First-principles data

Q: What does PBEsol, Reuss's bound at 300 K give for cubic Hg3Tl4 in I-43d, #220?
A: The Reuss bulk modulus at 300 K by PBEsol is 27.6 GPa.

Task: estimate the PBEsol, Reuss's bound at 300 K result for rhombohedral RuRh3As12 in R-3, #148.
Answer: Reuss bulk modulus at 300 K by PBEsol 128 GPa

Task: estimate the PBEsol, Reuss's bound at 300 K result for Ba2Au3Ge5 in Ibam.
Answer: Reuss bulk modulus at 300 K by PBEsol 68.4 GPa

Q: What does PBEsol, Reuss's bound at 300 K give for cubic Pd3Pb2S2 in I2_13, #199?
A: The Reuss bulk modulus at 300 K by PBEsol is 61.4 GPa.

Task: estimate the PBEsol, Reuss's bound at 300 K result for hexagonal SrAlSi in P-6m2, #187.
Answer: Reuss bulk modulus at 300 K by PBEsol 49 GPa

Q: What does PBEsol, Reuss's bound at 300 K give for ScHfAl3C4 in P63mc?
A: The Reuss bulk modulus at 300 K by PBEsol is 178.4 GPa.

Q: What does PBEsol, Reuss's bound at 300 K give for Li2BiSe2Br in P-3m1?
A: The Reuss bulk modulus at 300 K by PBEsol is 30.9 GPa.

Q: What does PBEsol, Reuss's bound at 300 K give for Zr2RuSi2 in P4/mbm?
A: The Reuss bulk modulus at 300 K by PBEsol is 175.2 GPa.

Q: What does PBEsol, Reuss's bound at 300 K give for BaSi2 in P63/mmc?
A: The Reuss bulk modulus at 300 K by PBEsol is 55.2 GPa.
Measurements on BaSi2 (Pnma) find a bulk modulus of 27.9 GPa.

Q: What does PBEsol, Reuss's bound at 300 K give for orthorhombic La2Al3Ge4 in Cmce, #64?
A: The Reuss bulk modulus at 300 K by PBEsol is 73 GPa.

Q: What does PBEsol, Reuss's bound at 300 K give for Tm3ScNi8Sn4 in Pm-3m?
A: The Reuss bulk modulus at 300 K by PBEsol is 125.4 GPa.

Q: What does PBEsol, Reuss's bound at 300 K give for NaLaO2 in Fd-3m?
A: The Reuss bulk modulus at 300 K by PBEsol is 66.3 GPa.

Q: What does PBEsol, Reuss's bound at 300 K give for CrB-type NbB?
A: The Reuss bulk modulus at 300 K by PBEsol is 270 GPa.

Q: What does PBEsol, Reuss's bound at 300 K give for orthorhombic MoB?
A: The Reuss bulk modulus at 300 K by PBEsol is 317 GPa.
Experiment gives MoB (I41/amd) a bulk modulus of 311 GPa (powder, angle-dispersive X-ray diffraction in a diamond anvil cell).

Q: What does PBEsol, Reuss's bound at 300 K give for tetragonal TbNi2As2 in P4/nmm, #129?
A: The Reuss bulk modulus at 300 K by PBEsol is 132.9 GPa.

Q: What does PBEsol, Reuss's bound at 300 K give for orthorhombic ScMoB2 in Pnma, #62?
A: The Reuss bulk modulus at 300 K by PBEsol is 194.1 GPa.